Calculated properties

formula, space group, method, remark, result, measured
trigonal Cs₂NaCeF₆, #164, r2SCAN+U, the magnetic order is undecided, largest atom-resolved magnetic moment 0.93 μ_B; magnetization 0.06 T; energy by which FM order is favored over the best competing order 0.0 meV per magnetic atom, -
V6CoSb, Pm-3, r2SCAN meta-GGA, the magnetic order is undecided, largest atom-resolved magnetic moment 1.52 μ_B; magnetization 0.00 T; absolute value of the spin polarization at EF 0.0 %; energy by which FM order is favored over the best competing order -2 meV per magnetic atom, -
BiCoAsO6, P312, r2SCAN+U, -, largest atom-resolved magnetic moment 0.88 μ_B; magnetization 0.00 T; energy by which FM order is favored over the best competing order -1 meV per magnetic atom, -
cubic LaCu₄Mn₃O₁₂, #204, r2SCAN meta-GGA, -, largest atom-resolved magnetic moment 3.22 μ_B; magnetization 0.00 T; energy by which FM order is favored over the best competing order -58 meV per magnetic atom, -
Zr2FeH5, I4/m, r2SCAN meta-GGA, -, largest atom-resolved magnetic moment 2.17 μ_B; magnetization 0.00 T; absolute value of the spin polarization at EF 0.0 %; energy by which FM order is favored over the best competing order -9 meV per magnetic atom, -
EuCu2Al2, I4/mmm, r2SCAN meta-GGA, -, largest atom-resolved magnetic moment 6.73 μ_B; magnetization 0.00 T; absolute value of the spin polarization at EF 0.0 %; energy by which FM order is favored over the best competing order -15 meV per magnetic atom, -
monoclinic Li₂Fe₅O₈, #12, r2SCAN meta-GGA, -, largest atom-resolved magnetic moment 3.69 μ_B; magnetization 0.31 T; absolute value of the spin polarization at EF 100 %; energy by which FM order is favored over the best competing order -288 meV per magnetic atom, -
hexagonal UOs, #194, r2SCAN meta-GGA, -, largest atom-resolved magnetic moment 2.04 μ_B; magnetization 0.57 T; absolute value of the spin polarization at EF 49 %; energy by which FM order is favored over the best competing order 51 meV per magnetic atom, -
orthorhombic Sr₂GaCrO₅, #46, r2SCAN+U, -, largest atom-resolved magnetic moment 2.41 μ_B; magnetization 0.00 T; energy by which FM order is favored over the best competing order -74 meV per magnetic atom, -
cubic Na₂RuNbO₆, #225, r2SCAN meta-GGA, -, largest atom-resolved magnetic moment 1.32 μ_B; magnetization 0.00 T; absolute value of the spin polarization at EF 0.0 %; energy by which FM order is favored over the best competing order -179.1 meV per magnetic atom, -
tetragonal Ca₂Cr₂Si₂C, #139, r2SCAN+rVV10, -, largest atom-resolved magnetic moment 1.90 μ_B; magnetization 0.39 T; absolute value of the spin polarization at EF 49 %; energy by which FM order is favored over the best competing order 4 meV per magnetic atom, -
hexagonal KCrO₂ (potassium chromite), #194, r2SCAN+U, -, largest atom-resolved magnetic moment 2.47 μ_B; magnetization 0.00 T; energy by which FM order is favored over the best competing order -3 meV per magnetic atom, -
Co8O(PO4)4Cl3, P1, r2SCAN+U, the magnetic order is undecided, largest atom-resolved magnetic moment 2.87 μ_B; magnetization 0.14 T; energy by which FM order is favored over the best competing order -25 meV per magnetic atom, -
LiTi2V2O6, C2, r2SCAN meta-GGA, -, largest atom-resolved magnetic moment 1.84 μ_B; magnetization 0.00 T; energy by which FM order is favored over the best competing order -194 meV per magnetic atom, -
orthorhombic UNiGa₂, #63, r2SCAN meta-GGA, -, largest atom-resolved magnetic moment 2.24 μ_B; magnetization 0.00 T; absolute value of the spin polarization at EF 0.0 %; energy by which FM order is favored over the best competing order -19.3 meV per magnetic atom, -
orthorhombic V₂Pt, #63, DFT (PBE), -, largest atom-resolved magnetic moment 1.11 μ_B; magnetization 0.00 T; absolute value of the spin polarization at EF 0.0 %; energy by which FM order is favored over the best competing order -46 meV per magnetic atom, -
tetragonal Rb₈EuTe₅, #82, DFT (PBE), -, largest atom-resolved magnetic moment 6.92 μ_B; magnetization 0.11 T; energy by which FM order is favored over the best competing order 0.0 meV per magnetic atom, -
hexagonal PrMnCo₄, #187, r2SCAN meta-GGA, 4f moments left out, largest atom-resolved magnetic moment 3.33 μ_B; magnetization 1.23 T; absolute value of the spin polarization at EF 47 %; energy by which FM order is favored over the best competing order 77 meV per magnetic atom, -
GdAl3C3, P63/mmc, r2SCAN meta-GGA, -, largest atom-resolved magnetic moment 6.94 μ_B; magnetization 0.92 T; absolute value of the spin polarization at EF 100 %; energy by which FM order is favored over the best competing order 1 meV per magnetic atom, -
Mn2WAl, Fm-3m, r2SCAN meta-GGA, -, largest atom-resolved magnetic moment 3.23 μ_B; magnetization 1.05 T; absolute value of the spin polarization at EF 4 %; energy by which FM order is favored over the best competing order 26 meV per magnetic atom, -
monoclinic FePO4, P21/c, r2SCAN+U, -, largest atom-resolved magnetic moment 3.90 μ_B; magnetization 0.00 T; energy by which FM order is favored over the best competing order -22 meV per magnetic atom, "FePO4 (Pnma): ordered moment = 4.15 μB (for Fe, at 2 K, by neutron diffraction, on a powder)"
tetragonal K₃NiO₂, #123, r2SCAN meta-GGA, -, largest atom-resolved magnetic moment 1.09 μ_B; magnetization 0.00 T; absolute value of the spin polarization at EF 0.0 %; energy by which FM order is favored over the best competing order -18 meV per magnetic atom, -
rhombohedral AlCrO₃, #161, r2SCAN+U, -, largest atom-resolved magnetic moment 2.47 μ_B; magnetization 0.77 T; energy by which FM order is favored over the best competing order 8 meV per magnetic atom, -
orthorhombic Ho₆PtAu, #38, r2SCAN meta-GGA, 4f moments left out; the magnetic order is undecided, largest atom-resolved magnetic moment 0.18 μ_B; magnetization 0.14 T; absolute value of the spin polarization at EF 6 %; energy by which FM order is favored over the best competing order 3 meV per magnetic atom, -